With PBE+U, we obtain for GdRhAl [Pnma] a largest atomic spin magnetic moment of 6.930 μ_B. Calculations on Sc2TiNbAg4 [Pmm2] with DFT-r2SCAN yield a net spin moment of 0.2 μB/atom. With HSE06@PBE, we obtain for α-PbO2-type GeO2 [Pbcn] a calculated minimum direct band gap of 3.127 eV. As measured, GeO2 (rutile, P42/mnm) has a band gap of 4.68 eV (10 K, optical absorption). Calculations on c-boron nitride (-2% (001) biaxial strain) with DFT-PBE yield a static k value of 7. Measurements on unstrained BN (zincblende, F-43m) find a static permittivity of 7.1. Calculations on InGaP2 [P3m1] with PET-MAD-S 1.6 (machine-learned potential) yield a cell volume per atom of 23 Å^3/atom. Calculations on ordered Hf0.5Zr0.5O2 [Cmmm] with DFT-PBEsol yield a relative energy vs. the P-4m2 polymorph of 34.22 meV/atom. Calculations on HfZrSi2O8 [I-4] (fixed HfZrTi2O8 cell) with DFT (LDA) yield a calculated bandgap energy of 3.8 eV. Calculations on lanthanum lutetium oxide (LaLuO3) [R-3c] with DFT-PBE (remark: doubtful) yield a m_e* of 5.22 m0.